First-principles data

hexagonal MoP (P = 2.5 GPa) was studied in LDA, where its volume equals 13.9 Å³/atom. In the lab, MoP (P-6m2) at ambient pressure shows a volume of 14.35 Å³/atom (diffraction).

Within GFN1-xTB (tight binding), WMoS3Se (P3m1) (remark: doubtful: it relaxed to a cell whose proportions differ from the given one's by over 8%) is found to have a volume of 17.7 Å³/atom.

orthorhombic C2Si3 (Imm2) was studied in LDA, where its volume equals 11.7 Å³/atom.

hexagonal B2Mg was studied in LAK, where its volume equals 9.5 Å³/atom. When it is measured, the volume is 9.68 Å³/atom (diffraction).